* Ga₂In₂NSb₃ (No. 156), lattice parameters set to In₂Al₂NSb₃ values: HSEsol density of states N(E) averaged over approximately E_F ± 0.2 eV 0.111 states/eV per atom
* CsSbSr (No. 129): LDA ΔE_f -0.9 eV/atom
* N₃Nb₂Ta (No. 123): r2SCAN (remark: without LO-TO splitting) ω_max(Γ) 544 cm-1
* ordered Cd₀.₂₅Zn₀.₇₅Se (No. 215): HSE06 calculated band-gap energy 2.1 eV [experiment: Cd0.25Zn0.75Se (alloy, F-43m): band gap 2.46 eV (film, 15 K, photoluminescence)]